Computed values

Q: What does PBEsol give for Ir2HgGa (Fm-3m)?
A: The mean atomic volume is 15 Å3/atom.

Q: What does r²SCAN give for InAl5P6 (C222) (biaxial ε_∥ = -0.75%, (001) plane)?
A: The mean atomic volume is 21 Å3/atom.

Task: estimate the rVV10 result for tin monoselenide (P21/m) (-3% uniaxial deformation along [100]).
Answer: mean atomic volume 28 Å3/atom
Measurements on unstrained SnSe (Fm-3m) find a volume of 27.27 Å³/atom (diffraction).

Task: estimate the rMS-RPBEl result for Nb3WMo4 (P4/mmm).
Answer: mean atomic volume 16 Å3/atom

Q: What does HSE06 give for LaYbSe2S (Cmc21) (+0.75% uniaxial deformation along [010])?
A: The mean atomic volume is 26 Å3/atom.

Task: estimate the PET-OMat-S (machine-learned potential) result for ordered Cs0.5Rb0.25K0.25CdSb (C2/m).
Answer: mean atomic volume 40 Å3/atom

Q: What does PBEsol give for NaScS2 (R-3m) (+1.5% uniaxial deformation along [11-20])?
A: The mean atomic volume is 20 Å3/atom.

Task: estimate the PBEsol result for TiRuSi (Pnma).
Answer: mean atomic volume 14 Å3/atom
In the lab, TiRuSi (Ima2) shows a volume of 14.16 Å³/atom (diffraction).